Relaxed structures from a DFT study of Pd on Mo's site in MoSe2 (P63/mmc)

They can include metastable forms and reference structures, such as a clean host or a free molecule. Learned potentials proposed many of the starting structures, and made any amorphous part.

A periodic cell (Mo17PdSe36, charge +1, net moment 3 μB), relaxed in DD-RSH-CAM with forces of up to 0.24 eV/Å left:
54
Lattice="9.916 0 0 4.958 8.5875 0 0 0 13.0926" pbc="T T T"
Se 1.766 0.914 1.607
Se 4.958 0.92 1.589
Se 8.168 0.946 1.61
Se 3.305 3.833 1.633
Se 6.596 3.841 1.63
Se 4.966 6.718 1.631
Se 8.296 6.675 1.576
Se 11.548 6.668 1.6
Se 9.893 3.787 1.71
Pd 9.92 1.501 3.224
Mo 3.373 1.911 3.26
Mo 6.53 1.923 3.26
Mo 4.949 4.802 3.263
Mo 8.216 4.846 3.275
Mo 11.585 4.818 3.275
Mo 6.692 7.617 3.256
Mo 9.914 7.612 3.265
Mo 13.165 7.633 3.257
Se 1.746 0.93 4.896
Se 4.959 0.922 4.934
Se 8.191 0.966 4.886
Se 3.312 3.829 4.9
Se 6.59 3.836 4.903
Se 9.892 3.842 4.879
Se 4.966 6.726 4.886
Se 11.557 6.685 4.931
Se 8.287 6.692 4.956
Se 3.306 1.916 8.166
Se 6.611 1.916 8.166
Se 9.917 1.913 8.165
Se 4.958 4.781 8.166
Se 8.265 4.776 8.164
Se 11.567 4.776 8.164
Se 6.611 7.641 8.166
Se 9.918 7.641 8.167
Se 13.221 7.642 8.165
Mo 1.657 0.966 9.802
Mo 4.963 0.966 9.801
Mo 8.268 0.966 9.802
Mo 3.309 3.83 9.8
Mo 6.615 3.83 9.8
Mo 9.92 3.826 9.8
Mo 4.962 6.692 9.801
Mo 8.268 6.688 9.8
Mo 11.574 6.688 9.8
Se 3.307 1.917 11.436
Se 6.611 1.917 11.436
Se 9.917 1.915 11.437
Se 4.958 4.78 11.436
Se 8.266 4.776 11.437
Se 11.566 4.776 11.437
Se 6.612 7.639 11.436
Se 9.917 7.639 11.434
Se 13.22 7.64 11.437

A periodic cell (Mo17PdSe36, charge -1, atomic moments summing to 0.9 μB), relaxed in r2SCAN+rVV10 with forces of up to 0.11 eV/Å left:
54
Lattice="9.916 0 0 4.958 8.5875 0 0 0 13.0926" pbc="T T T"
Se 9.872 3.965 1.47
Se 4.979 0.929 1.579
Se 3.289 3.81 1.625
Se 6.55 3.849 1.591
Se 8.268 6.72 1.583
Se 11.581 6.721 1.59
Se 1.724 0.964 1.699
Se 8.28 1.069 1.738
Se 4.963 6.75 1.669
Mo 8.193 4.803 3.199
Mo 11.534 4.813 3.212
Mo 3.41 1.892 3.305
Mo 6.498 1.97 3.297
Mo 4.933 4.798 3.274
Mo 6.718 7.623 3.327
Mo 9.931 7.618 3.272
Mo 13.15 7.648 3.31
Pd 9.975 1.335 3.482
Se 9.889 3.685 4.752
Se 3.259 3.835 4.907
Se 6.591 3.871 4.921
Se 11.54 6.629 4.941
Se 4.957 6.703 4.939
Se 4.986 0.913 5.005
Se 8.132 0.949 5.003
Se 8.325 6.606 4.95
Se 1.86 0.858 5.056
Se 3.309 1.921 8.182
Se 6.608 1.923 8.182
Se 9.916 1.921 8.172
Se 4.954 4.784 8.175
Se 8.265 4.777 8.177
Se 11.563 4.778 8.176
Se 6.61 7.637 8.18
Se 9.916 7.641 8.181
Se 13.218 7.643 8.175
Mo 1.655 0.967 9.832
Mo 4.962 0.967 9.84
Mo 8.268 0.969 9.833
Mo 3.307 3.832 9.836
Mo 6.61 3.834 9.836
Mo 9.918 3.83 9.841
Mo 4.957 6.694 9.837
Mo 8.265 6.688 9.838
Mo 11.572 6.689 9.838
Se 3.304 1.917 11.495
Se 6.614 1.919 11.495
Se 9.917 1.916 11.494
Se 4.953 4.786 11.497
Se 8.26 4.779 11.499
Se 11.568 4.779 11.5
Se 6.608 7.644 11.494
Se 9.917 7.639 11.494
Se 13.22 7.647 11.496
